Sc2S2Te (space group #71), +1.5% biaxial strain in the (001) plane
functional: GW (G0W0@r²SCAN)
calculated direct gap Eg,dir: 2.547 eV

Au4Co3IrTe8 (space group R-3m)
functional: SevenNet-l3i5 (machine-learned potential)
second-order elastic constant C44: 6.54 GPa
ν_VRH: 0.419
polycrystalline longitudinal sound velocity: 3.261 km s⁻¹
polycrystalline shear wave velocity: 1.220 km s⁻¹
θD^el: 139.2 K

BaInSn4 (space group #71)
functional: DFT-LDA
reflectance (589 nm): 69.61 %
n(589 nm): 2.409
Im(ñ) at 589 nm: 4.481
n(193 nm): 0.529
Im(ñ) at 193 nm: 1.878

Ti3VCrN5 (space group #160), -1% biaxial strain in the (0001) plane
functional: HSE
remark: doubtful
ΔE vs. the undeformed cell: 3.583 meV/atom
average in-plane stress (tensile positive): -6.408 GPa

Nb3W5 (space group #229), -3.6% biaxial strain in the (001) plane, other dimensions held
functional: HSE
calculated electronic band gap: 0.0 eV

chalcopyrite silver aluminum diselenide (space group #122), -1% biaxial strain in the (001) plane
functional: r²SCAN
calculated direct gap Eg,dir: 1.789 eV
experimental value: unstrained AgAlSe2 (I-42d): band gap = 2.7 eV (powder, diffuse reflectance)

In4Ga3As6Sb (space group #160)
functional: SevenNet-l3i5 (machine-learned potential)
second-order elastic constant C44: 20.03 GPa
ν_VRH: 0.298
Vickers hardness predicted by an empirical model: 3.324 GPa
polycrystalline longitudinal sound velocity: 3.814 km s⁻¹
polycrystalline shear wave velocity: 2.046 km s⁻¹
θD^el: 224.1 K

LiNi2 (space group Pnma), on the lattice of MgNi2
functional: MACE-MPA-0 (machine-learned potential)
bulk modulus: 47 GPa

CeSb5 (space group #12)
functional: PET-OMat-S (machine-learned potential)
mean atomic volume: 28 Å3/atom

SrMg3PbN4 (space group Cm), -3% uniaxial strain along [001]
functional: r²SCAN
orientationally averaged effective hole mass (harmonic average): 2.087 mₑ
ΔE vs. the undeformed cell: 6.514 meV/atom
uniaxial tensile stress (negative in compression): -4.598 GPa

Sr2CoN2O8 (space group #12)
functional: MACE-MPA-0 (machine-learned potential)
remark: without LO-TO splitting
highest-frequency Γ mode without LO–TO splitting: 978 cm⁻¹

La2PdPtAl2N2 (space group #11)
functional: r²SCAN
density of states within about 0.4 eV of the Fermi energy: 0.334 states/eV per atom

Nb4Mo3Co2 (space group #164)
functional: DFT-LDA
total magnetic moment per atom: 0.2 μ_B/atom

Ta3W13 (space group Amm2)
functional: PET-OMAD-S (machine-learned potential)
bulk modulus: 270 GPa

Sn6Ge5Si5 (space group #156)
functional: TPSS
remark: doubtful: it includes the strain energy of another functional's geometry
ΔHf: 0.1 eV/atom

SiGeO4 (space group #82)
functional: HSE
ΔHf: -2.4 eV/atom

CdI2-type zirconium ditelluride
functional: SCAN
density of states within about 0.2 eV of the Fermi energy: 0.228 states/eV per atom
average Fermi velocity: 3.973 10⁵ m/s

PtSn (space group #221)
functional: r²SCAN
density of states within about 0.2 eV of the Fermi energy: 0.498 states/eV per atom
average Fermi velocity: 7.736 10⁵ m/s
energy difference ΔE with respect to the P63/mmc phase: 449.9 meV/atom

La4Ir3Sn (space group #25), at 3 GPa
functional: vdW-DF-cx
calculated electronic band gap: 0.0 eV

CsAg3F6 (space group Cmmm)
functional: r²SCAN+D3(BJ)
density of states within about 0.2 eV of the Fermi energy: 0.402 states/eV per atom

Ca2CoPO6 (space group #225)
functional: GGA-PBEsol
remark: without LO-TO splitting
highest-frequency Γ mode without LO–TO splitting: 843 cm⁻¹

CaMgMo2N6 (space group P1), -1% biaxial strain in the (010) plane
functional: PET-OMAD-S (machine-learned potential)
ΔE vs. the undeformed cell: 1.112 meV/atom
average in-plane stress (tensile positive): -1.315 GPa

Ba3As2S8 (space group #164), -1.5% biaxial strain in the (0001) plane
functional: DD-r²SCANH
E_onset (α = 10 μm⁻¹): 4.291 eV
reflectance (589 nm): 15.83 %
n(589 nm): 2.321
Im(ñ) at 589 nm: 0.000
n(193 nm): 2.901
Im(ñ) at 193 nm: 1.007

WMo3Se8 (space group #187), -2% biaxial strain in the (0001) plane
functional: M06-SX
calculated electronic band gap: 1.6 eV

Au2AgCu2In (space group #156)
functional: SevenNet-0 (machine-learned potential)
second-order elastic constant C11: 110.2 GPa
second-order elastic constant C12: 111.3 GPa
second-order elastic constant C13: 87.73 GPa
second-order elastic constant C33: 144.7 GPa
second-order elastic constant C44: -19.56 GPa

CsHF2 (space group P63/mmc)
functional: GGA-PBEsol
shear modulus (VRH average): 2.53 GPa
modulus of elasticity (Hill average): 7.23 GPa
second-order elastic constant C11: 22.64 GPa
second-order elastic constant C12: 13.77 GPa
second-order elastic constant C13: 14.08 GPa

Ag2ClI (space group #156), +0.5% uniaxial strain along [11-20]
functional: GFN1-xTB (tight binding)
ΔE vs. the undeformed cell: 0.060 meV/atom
uniaxial tensile stress (negative in compression): 0.117 GPa

EuCu2Al (space group #166)
functional: HSE
remark: without LO-TO splitting
highest-frequency Γ mode without LO–TO splitting: 307 cm⁻¹

Pb4HgSe5 (space group #166)
functional: PET-MAD-S 1.6 (machine-learned potential)
softest optical mode frequency at q = 0 (negative if unstable): 24.90 cm⁻¹

Co2NiIn (space group #123)
functional: MACE-MPA-0 (machine-learned potential)
remark: doubtful: it relaxed to a cell whose proportions differ from the given one's by over 8%
second-order elastic constant C44: 98.70 GPa
ν_VRH: 0.325

Ni4In (space group #74)
functional: PET-OMat-S (machine-learned potential)
softest optical mode frequency at q = 0 (negative if unstable): 32.87 cm⁻¹

Na2SrSe2 (space group #164), +2% biaxial strain in the (11-20) plane
functional: r²SCAN
electron effective mass m*: 0.25 mₑ